compound & symmetry & theory & mean atomic volume [Å³/atom] & lab value \\
\hline
Na6AuCuO4 & Cmmm, orthorhombic & MACE-MPA-0 (machine-learned potential) & 17.9 & - \\
Ru2GeSi & P2_1, monoclinic & PET-MAD-S 1.6 (machine-learned potential) & 13.8 & - \\
Mg3SSeTe & P3m1, trigonal & PET-OMat-S (machine-learned potential) & 27.9 & - \\
Mg2CdZnO4 & P3m1 & LDA & 12.4 & - \\
wurtzite CdSe & P63mc & PBEsol & 28.0 & volume = 28.05 Å³/atom (diffraction) \\
BaAg2As2 & I4/mmm & PBEsol & 22.7 & volume = 23.02 Å³/atom (295 K, diffraction) \\
TaNBr & P3m1, trigonal & LDA & 16.4 & - \\
La2YAlO6 & P2_1, monoclinic & PBEsol & 14.6 & - \\